Simulation summary

formula  symmetry  case  theory  remark  result
Sc₂Ca₂O₅  No. 166  -  r2SCAN+rVV10  -  theoretical density 3.72 g/cm3; cohesive energy (E_coh) 6.53 eV atom⁻¹
GaNi₂CoTi₂  No. 164  -  r2SCAN  -  largest local moment 1.53 μ_B; J_s 0.00 T; abs((N_↑ − N_↓)/(N_↑ + N_↓)) at E_F 0.00 %; magnetic energy difference ΔE = E_other − E_FM (lowest-energy other order) -33 meV per magnetic atom
Mo₄UAl₃O₂₀  No. 2  -  r2SCAN+U  -  incompressibility 32 GPa
Li3NbSe4  Pna21  -  HSEsol  -  computed E_g 2.66 eV
CaRhTeO6  P312  -  r2SCAN  the magnetic order is undecided  total magnetic moment per atom 0.11 μB/atom
ZnLa₂BaTe₅ (112)  No. 140  -  r2SCAN  -  surface energy 0.39 J/m2
Fe7Pd3  C2/m  (001) surface, slab: large  RPBE  -  E_ads(O) from RPBE 0.54 eV
Hf₂BO₈P  No. 82  -  r2SCAN  -  E_form -3.00 eV atom⁻¹
BiRuTi₂  No. 129  -  r2SCAN  -  volume 22.3 Å3/atom
Gd3Cu2Al3O12  Ia-3d  -  r2SCAN+U  -  shear modulus 89 GPa; elastic modulus (E) 228 GPa
thallium(I) metaborate (TlBO₂)  No. 2  -  r2SCAN  -  E_form -1.94 eV atom⁻¹
magnesium dicarbide (MgC₂)  No. 136  -  r2SCAN+rVV10  -  elongation of the equilibrium crystal shape 1; flatness of the crystal's equilibrium form 1.58; fraction of the Wulff shape covered by the predominant {hkl} family 49 %; Wulff-shape surface energy Σγ_hkl A_hkl/ΣA_hkl 0.75 J/m2; formation energy ΔE_f for a 5 nm crystallite 0.398 eV atom⁻¹; equilibrium morphology sphericity 0.84
Mo₁₄V₁₃CuO₇₇  No. 1  -  HSE06  -  computed E_g 1.95 eV
Mn₄GeSb  No. 99  -  r2SCAN  -  E_form -0.15 eV atom⁻¹
Os₂La₅Si₂Sb₂O₃Br  No. 129  -  r2SCAN+rVV10  -  E_form -2.10 eV atom⁻¹
WScO₄Cl  No. 129  F_O  the study of a defect in HSE06 (on r2SCAN's structures)  -  dopant donor ionisation energy from the conduction-band edge calculated with HSE06 0.90 eV; HSE06 trap depth of the deepest defect level, relative to the nearest band edge 0.90 eV
Ta₄Ti₆Hg₄O₂₅  No. 2  -  r2SCAN+U  -  volume 12.7 Å3/atom
VCo2Zn  Fm-3m  -  r2SCAN  -  theoretical density 8.34 g/cm3; formation energy with respect to competing phases -49 meV/atom; cohesive energy (E_coh) 4.05 eV atom⁻¹; DOS at E_F 0.35 per eV per atom
SnTi₃C  No. 221  -  r2SCAN  -  volume 15.2 Å3/atom
Ag₂Li₇As₃  No. 9  Hᵢ  r2SCAN+rVV10, against HSE06's band edges  -  depth of the donor charge transition level from the CBM 1.20 eV; defect acceptor level above the valence band edge 0.09 eV; deepest defect transition level, from the nearer of the VBM and CBM 0.09 eV; formation energy of H_i⁺ at the VBM 1.52 eV
Ir₃Sc₅  No. 193  -  r2SCAN  -  shear modulus 30 GPa; elastic modulus (E) 82 GPa
CaRb₂H₂F₂  No. 139  -  an estimate of Ce³⁺'s light (PBEsol ΔSCF and a learned potential's force constants, scaled to measurement)  -  estimated Ce³⁺ 5d–4f photoluminescence (PL) energy 3.01 eV
LiSiSe₂  No. 2  -  r2SCANh  -  E_form -0.88 eV atom⁻¹
Sn₂InSb  No. 122  -  r2SCAN+rVV10  -  shear modulus 21 GPa; elastic modulus (E) 54 GPa